Simulation summary

Task: estimate the MN12-SX result for SrMg2N2 (space group P-3m1) (under uniaxial strain of +1.5% in the [1-100] direction).
Answer: computed band gap E_g 3.05 eV

Q: What does DFT-HSE06 give for CaPdGa6 (space group P4/mmm)?
A: The mean atomic volume is 19.1 A^3/atom.

Task: estimate the DFT-PBEsol result for ZnSnSeO6 (space group P312) (remark: doubtful).
Answer: harmonic average of the effective mass of holes over crystal directions 3.527 mₑ

Task: estimate the WC result for ordered Rb2S0.5Se0.5 (space group P4/mmm) (+1% (001) biaxial strain).
Answer: mean atomic volume 40.5 A^3/atom

Task: estimate the DFT-r2SCAN result for Rb2NaTa3O9 (space group P-3m1) (cell parameters taken from K2NaTa3O9) (remark: without LO-TO splitting).
Answer: maximum zone-center phonon frequency (no LO-TO splitting) 928 cm⁻¹

Task: estimate the r2SCAN+D3(BJ) result for SiSe2O6 (space group P21/c).
Answer: mean atomic volume 12.9 A^3/atom

Q: What does DFT-PBEsol give for Ga4Al2As5Sb (space group P3m1)?
A: The elastic stiffness coefficient c44 is 30.16 GPa, the Poisson's ratio from the Hill-averaged bulk and shear moduli is 0.263, the H_V (empirical estimate) is 5.532 GPa, the aggregate compressional wave velocity V_P is 4.851 km s⁻¹, the speed of sound (shear waves, polycrystal) is 2.753 km s⁻¹ and the θ_D from the mean sound velocity is 317.1 K.

Task: estimate the DFT-PBEsol result for Y4SeO3F4 (space group I4mm).
Answer: average high-frequency dielectric constant 4.777, zero-frequency electronic refractive index (directional average) 2.186 and signed birefringence (n_ε − n_ω) -0.179

Q: What does r2SCAN+D3(BJ) give for HfSiSe4 (space group I41/amd)?
A: The mean atomic volume is 24.2 A^3/atom.

Q: What does HISS+SOC give for AgHg2GaS4 (space group I-42m)?
A: The mean atomic volume is 23.3 A^3/atom.

Task: estimate the DFT-r2SCAN result for Ca2MgO3 (space group Immm) (at p = 3 GPa).
Answer: maximum first-shell O–neighbour separation r_max 2.396 Å and relative change in volume ΔV/V_0 -2.230 %

Task: estimate the DFT-HSE06 result for PtAg2Cu3 (space group P-6m2).
Answer: elastic stiffness coefficient c33 207.5 GPa, elastic stiffness coefficient c44 28.73 GPa, Poisson's ratio from the Hill-averaged bulk and shear moduli 0.343, aggregate compressional wave velocity V_P 4.072 km s⁻¹, speed of sound (shear waves, polycrystal) 1.993 km s⁻¹ and θ_D from the mean sound velocity 272.8 K

Task: estimate the DFT-HSE06 result for Ir2RhCu (space group I-4m2).
Answer: D(E) averaged from about 0.2 eV below to about 0.2 eV above E_F 0.709 states/eV per atom and Fermi-surface average of v_F 5.024 10⁵ m/s

In experiments on unstrained CdS (P63mc), the thermal conductivity is 20 W/(m K) (283 K, handbook value) and the thermal conductivity is 20 W/(m K) (along c, 300 K). In experiments on unstrained CdS (greenockite, P63mc), the thermal conductivity is 14 W/(m K) (in the basal plane).
Task: estimate the PET-OMat-S (machine-learned potential) result for wurtzite CdS (under uniaxial strain of -1% in the [0001] direction).
Answer: lattice thermal conductivity at room temperature, averaged over x, y and z 15.54 W/m-K, lattice contribution to the thermal conductivity normal to the c axis at room temperature 15.11 W/m-K, phonon thermal conductivity along the c-axis at room temperature 16.39 W/m-K and average κ_L at room temperature (isotopically pure) 16.28 W/m-K

Task: estimate the r2SCAN+D3(BJ) result for TiPt2Se5Te (space group Cm) (at 1.5 GPa).
Answer: frequency of the lowest Γ-point optical mode (negative values denote imaginary frequencies) 40.63 cm⁻¹

Q: What does PET-MAD-S 1.6 (machine-learned potential) give for RbLiGeF6 (space group P312) (remark: without LO-TO splitting)?
A: The maximum zone-center phonon frequency (no LO-TO splitting) is 605 cm⁻¹.